Q: What does r2SCAN give for Gd3MgO (Pm-3m)?
A: The volume per atom is 23.4 A^3/atom.

Q: What does r2SCAN give for hexagonal V2ReC (P6_3/mmc, No. 194)?
A: The volume per atom is 11.6 A^3/atom.

Q: What does r2SCAN give for orthorhombic ordered Hf0.25Zr0.75Si2 (Pmm2, No. 25)?
A: The volume per atom is 16.6 A^3/atom.

Q: What does r2SCAN+rVV10 give for tetragonal AlTe2Br4 (I4/mmm, No. 139)?
A: The volume per atom is 36.5 A^3/atom.

Task: estimate the r2SCAN result for hexagonal Hf4Mo2GaC5 (P6_3/mmc, No. 194).
Answer: volume per atom 12.7 A^3/atom

Task: estimate the r2SCAN result for tetragonal Li2ZnBe3B2O8 (P-4, No. 81).
Answer: volume per atom 7.5 A^3/atom

Task: estimate the r2SCAN result for orthorhombic ordered Mg0.25Hg0.5Zn0.25S (Pmn2_1, No. 31).
Answer: volume per atom 23.4 A^3/atom

Task: estimate the r2SCAN result for L12 TaCo3 (Pm-3m, No. 221).
Answer: volume per atom 11.8 A^3/atom
As measured, it has a volume of 12.36 Å³/atom (diffraction).

Q: What does r2SCAN give for hexagonal IrPtBe4 (P6_222, No. 180)?
A: The volume per atom is 10.2 A^3/atom.

Q: What does r2SCAN give for CoNi (Pmma)?
A: The volume per atom is 10.6 A^3/atom.

Task: estimate the r2SCAN result for Ti9Re7Ni2 (P-31m).
Answer: volume per atom 14.7 A^3/atom

Task: estimate the r2SCAN result for orthorhombic Ca2Pt5Be4 (Fmmm, No. 69).
Answer: volume per atom 15.7 A^3/atom

Q: What does r2SCAN give for NaTa6C6F2 (P-4m2)?
A: The volume per atom is 11.9 A^3/atom.

Task: estimate the r2SCAN result for tetragonal SrGe2As2 (P4_2mc, No. 105).
Answer: volume per atom 25.4 A^3/atom

Task: estimate the r2SCAN result for monoclinic Zr4Zn2O (C2/m, No. 12).
Answer: volume per atom 17.5 A^3/atom

Task: estimate the r2SCAN result for Ga4Ti5O16 (C2/m).
Answer: volume per atom 10.8 A^3/atom

Q: What does r2SCAN give for orthorhombic PdInSn (Fmmm, No. 69)?
A: The volume per atom is 20.6 A^3/atom.

Task: estimate the r2SCAN result for tetragonal Nb2Ru2Ir (P4/m, No. 83).
Answer: volume per atom 15.4 A^3/atom

Task: estimate the vdW-DF-cx result for Ti2N2S (P-3m1) (no spin).
Answer: volume per atom 11.9 A^3/atom

Task: estimate the r2SCAN+rVV10 result for rocksalt ThC.
Answer: volume per atom 19.1 A^3/atom

Q: What does r2SCAN give for TaNiB (P-3m1)?
A: The volume per atom is 11.7 A^3/atom.

Q: What does r2SCAN give for Ba2TiO4 (P6222)?
A: The volume per atom is 19.8 A^3/atom.
In the lab, Ba2TiO4 (P21/c) shows a volume of 17.65 Å³/atom (diffraction).

Task: estimate the r2SCAN result for tetragonal Y2InGe2 (P4/mbm, No. 127).
Answer: volume per atom 22.8 A^3/atom

Q: What does r2SCAN give for monoclinic TaV5C4 (C2/m, No. 12)?
A: The volume per atom is 10.8 A^3/atom.